| Crystal | Symmetry | System | Functional | Result | measured |
|---|---|---|---|---|---|
| BaNi2P2 | I4/mmm | at 3 GPa | DFT (r2SCAN) | lattice constant a 3.868 Å; lattice constant c 11.86 Å; density 5.929 g/cm³; mean distance to the nearest neighbour 2.438 Å; shortest distance from Ba to its first shell of neighbours 3.318 Å; longest distance from Ba to its first shell of neighbours 4.050 Å | BaNi2P2 (I4/mmm) at ambient pressure: a = 3.947, c = 11.82 Å |
| GdIr2Si2 | I4/mmm, no. 139 | - | DFT (PBEsol) | lattice constant a 4.044 Å; lattice constant c 9.960 Å; density 12.19 g/cm³; mean distance to the nearest neighbour 2.534 Å; shortest distance from Si to its first shell of neighbours 2.391 Å; longest distance from Si to its first shell of neighbours 2.428 Å | a = 4.06, c = 9.93 Å (X-ray diffraction) |
| ordered Ba0.25Sr0.75S | Cmmm, no. 65 | - | DFT (r2SCAN) | lattice constant a 8.694 Å; lattice constant b 12.29 Å; lattice constant c 4.341 Å; density 3.784 g/cm³; mean distance to the nearest neighbour 3.043 Å; mean distance from Sr to its 6 nearest neighbours 3.053 Å | - |
| SnGe5P6 | Cm | at 6 GPa | r²SCAN+D3(BJ) | lattice constant a 6.228 Å; lattice constant b 10.77 Å; lattice constant c 7.477 Å; density 4.602 g/cm³; mean distance to the nearest neighbour 2.318 Å; shortest distance from Sn to its first shell of neighbours 2.468 Å | - |
| Pt2Si | I4/mmm | - | DFT (r2SCAN) | lattice constant a 3.943 Å; lattice constant c 5.960 Å; density 14.99 g/cm³; mean distance to the nearest neighbour 2.471 Å; shortest distance from Pt to its first shell of neighbours 2.471 Å; longest distance from Pt to its first shell of neighbours 2.980 Å | a = 3.93, c = 5.91 Å (tetragonal), density = 16.268 g/cm³ (X-ray) |
| TaOsRh2 | C2/m, no. 12 | - | DFT (r2SCAN) | lattice constant a 5.458 Å; lattice constant b 5.457 Å; lattice constant c 3.914 Å; density 16.44 g/cm³; mean distance to the nearest neighbour 2.729 Å; mean distance from Ta to its 12 nearest neighbours 2.742 Å | - |
| ZrRuRhZn | Pmmm, no. 47 | - | DFT (r2SCAN) | lattice constant a 3.348 Å; lattice constant b 4.251 Å; lattice constant c 4.270 Å; density 9.853 g/cm³; mean distance to the nearest neighbour 2.705 Å | - |
| InGaAlN3 | Cm, no. 8 | +1.6% equibiaxial strain in (010) | DFT (r2SCAN) | lattice constant a 11.02 Å; lattice constant b 3.220 Å; lattice constant c 4.703 Å; density 5.577 g/cm³; mean distance to the nearest neighbour 1.959 Å; shortest distance from Al to its first shell of neighbours 1.900 Å | - |
| MoIr3 | P63/mmc | -1.2% biaxial strain in the (11-20) plane | DFT (r2SCAN) | lattice constant a 5.466 Å; lattice constant c 4.334 Å; density 19.72 g/cm³; mean distance to the nearest neighbour 2.679 Å; shortest distance from Mo to its first shell of neighbours 2.680 Å; longest distance from Mo to its first shell of neighbours 2.775 Å | unstrained MoIr3 (MgCd3 type, P63/mmc): a = 5.487, c = 4.385 Å |
| MgPt6Pd | Fm-3m, no. 225 | - | DFT (r2SCAN) | lattice constant a 7.856 Å; density 17.83 g/cm³; mean distance to the nearest neighbour 2.777 Å | - |
| BaPtTe | P63/mmc, no. 194 | - | DFT (r2SCAN) | lattice constant a 4.664 Å; lattice constant c 9.295 Å; density 8.724 g/cm³; mean distance to the nearest neighbour 2.981 Å | - |
| 15R-ZnS | - | - | DFT (r2SCAN) | lattice constant a 3.807 Å; lattice constant c 46.81 Å; density 4.131 g/cm³; mean distance to the nearest neighbour 2.333 Å | a = 3.82, c = 46.8 Å (15R, hexagonal axes); ZnS (phase not stated): density = 4.088 g/cm³ (single crystal, 300 K) |